Computed values

Experimentally, SnSe (Fm-3m) has a volume of 27.27 Å³/atom (diffraction). rock-salt SnSe (Fm-3m) was studied in r2SCAN meta-GGA, where its volume per atom equals 27 Å³/atom.
When SnCoCu2S4 (I-42m) is measured, the volume is 19.63 Å³/atom (diffraction). Within DFT (PBE), SnCoCu2S4 (Fmm2) is found to have a volume per atom of 20 Å³/atom.
VTi2CN2 (C2/m) ((100) in-plane biaxial strain of -1%) was studied in GFN1-xTB (tight binding), where its volume per atom equals 9 Å³/atom.
ordered ZnSn0.5Si0.5O3 (R3) ((0001) in-plane biaxial strain of +1.2%) was studied in MACE-MPA-0 (machine-learned potential), where its volume per atom equals 11 Å³/atom.
Within PBE+D3(BJ), VSnS4 (P3m1) (-0.5% biaxial strain in the (0001) plane) is found to have a volume per atom of 20 Å³/atom.
LaScB2O6 (R-3) (-0.75% uniaxial strain along [11-20]) was studied in SCAN, where its volume per atom equals 12 Å³/atom.
Within DFT (PBE), CoFe5Se6 (P-3m1) is found to have a volume per atom of 16 Å³/atom.
Nb4CN3 (Pm-3m) was studied in SCAN, where its volume per atom equals 11 Å³/atom.